Computed values

| Compound | Space group | System | Functional | Mean atomic volume [Å3/atom] | measured |
|---|---|---|---|---|---|
| Y6InBiO2 | Fm-3m | -0.5% uniaxial strain along [110] | PET-OMAD-S (machine-learned potential) | 21.2 | - |
| RuNbCN | Amm2 | - | PET-OMat-S (machine-learned potential) | 10.7 | - |
| MoNi4 | I4/m | +1.5% biaxial strain in the (001) plane | SevenNet-0 (machine-learned potential) | 11.8 | unstrained MoNi4 (I4/m): volume 11.66 Å³/atom (diffraction) |
| MnWV$_4$ | I$\bar{4}$m2 | - | SevenNet-0 (machine-learned potential) | 13.7 | - |
| Ga$_3$Al$_2$As$_3$P$_2$ | Cm | - | GFN1-xTB (tight binding) | 22.5 | - |
| Cs$_3$Ag$_2$Cl$_2$Br$_3$ | I4/mmm | +1% uniaxial deformation along [110] | rev-vdW-DF2 | 37.6 | - |
| AgCu7 | P4/mmm | - | EAM (force field) | 12.7 | - |
| CsLaIn$_2$Br$_6$ | R3 | - | HSE06 | 44.6 | - |
| RbZnAs | P$\bar{6}$m2 | - | PBEsol | 27.7 | - |
| Mg$_2$LaHgP$_3$ | P6$_3$/mmc | -1.2% uniaxial deformation along [11$\bar{2}$0] | HSE06 | 23.7 | - |
| Na$_2$TlInBr$_4$ | P2/m | - | PBEsol | 30.4 | - |
| LaAu$_2$ZnAl$_2$ | P$\bar{3}$m1 | - | OFR2 | 19.7 | - |